Calculated properties

Crystal  Space group  System  experiment  Functional  Remark  Result
Ni5Sb2  P-1  Sn substituting for Sb (10-fold site), 1 in 8  -  HSE06  -  N(E) within ~0.4 eV of EF 0.441 states/eV per atom
(100)-oriented Ca2CuO3 surface  No. 71  thickness t = 9.7 Å  bulk Ca2CuO3 (Immm): band gap 1.7 eV (electron spectroscopy)  HSE06  -  calculated electronic band gap 0.0 eV
ordered Hf0.4Zr0.4Ti0.2S2  No. 8  Hf_{Zr}× center (site 2 of 2), 30-atom simulation cell, with respect to the elemental phases  -  r2SCAN+D3(BJ)  -  formation energy -0.1 eV
(010)-oriented ordered ScPtGa1.5Al0.5 surface  No. 8  thickness t = 4.2 Å  -  r2SCAN  -  E_surf 1.6 J/m2
HgS  No. 59  -  HgS (F-43m): volume 25.05 Å³/atom (diffraction)  Stillinger-Weber (force field)  -  atomic volume 29 Å3/atom
RbTlI2  R-3m  (10-10) surface, 7.2 Å film  -  N12-SX  -  calculated Eg^dir 3.134 eV
Ta2WCu  -  (110) film, about 9 Å thick, with Ag for the outermost Cu  -  HISS  -  work function Φ 5.1 eV
Cd6HgS5Se2  No. 160  V_{S}× center (site 2 of 5), 42-atom simulation cell, with respect to the elemental phases  -  PBEsol  -  formation energy 2.8 eV
MgOZr3  No. 221  N_{O} center, 1 out of 8  -  MACE-MPA-0 (machine-learned potential)  -  substitutional energy 2.0 eV
AgLaMgPd  No. 160  -  -  PBEsol  -  N(E) within ~0.2 eV of EF 0.540 states/eV per atom; average Fermi velocity 5.255 10⁵ m/s; shear modulus (VRH average) 27.45 GPa; E_VRH 72.40 GPa; elastic stiffness constant C11 111.7 GPa; elastic stiffness constant C12 54.50 GPa
B3Ga2P5  No. 44  V_{B}× center (site 2 of 2), 30-atom simulation cell, with respect to the elemental phases  -  MACE-MPA-0+D3(BJ) (machine-learned potential)  -  formation energy 1.9 eV
Li2BaGeO4  I-42m  -  -  r2SCAN  -  atomic volume 13 Å3/atom
MnAlSi  I4mm  -  -  PET-OMat-S (machine-learned potential)  -  atomic volume 12 Å3/atom
ordered In0.25Ga0.75P0.875As0.125  No. 8  V_{Ga}× center (site 2 of 4), 32 atoms per supercell  -  r2SCAN  -  avg. 1NN radial relaxation around the defect (+ outward, − inward) -0.148 Å; maximum change in position of a host atom 0.592 Å
(110)-oriented IrRh4 surface  No. 87  thickness t = 4.2 Å  -  LDA  doubtful: it includes the strain energy of another functional's geometry  E_surf 3.5 J/m2
(110)-oriented Pd4Pt5Rh surface  No. 123  thickness t = 5.8 Å  -  r2SCAN+SOC  -  work function Φ 5.3 eV
Al4GaInN12Sc6  No. 8  -  -  MACE-MPA-0 (machine-learned potential)  -  ΔHf -1.3 eV per atom
Al2HfPt4Sc  No. 187  Nb_{Hf} center, 1 out of 4  -  SOGGA  -  N(E) within ~0.4 eV of EF 0.491 states/eV per atom
Se  No. 221  P_{Se} center, 1 out of 32  -  mTASK  -  N(E) within ~0.4 eV of EF 0.468 states/eV per atom
GaAl3N2P2  P3m1  (11-20) surface, 5.2 Å film  -  HISS  -  calculated electronic band gap 2.6 eV
F2O6P2Ti  No. 164  2D slab, thickness of 2 layers  -  r2SCAN+D3(BJ)  -  cleavage energy 0.3 J/m2
As2CeLi3  No. 164  -  -  SCAN+rVV10  -  magnetic moment 0.2 μB per atom
Mg2CdZn3S6  Cm  Br substituting for S (next to 2 Cd and 2 Zn), 1 in 12  -  PBEsol  doubtful: it relaxed to a cell whose proportions differ from the given one's by over 8%  calculated widest band gap in the vicinity of the Fermi level 1.843 eV; calculated electronic gap between occupied and empty levels 0.000 eV
MgIr2In  P4/mmm  neutral In vacancy, 32-atom cell, from the pure elements  -  SevenNet-l3i5 (machine-learned potential)  -  formation energy 3.5 eV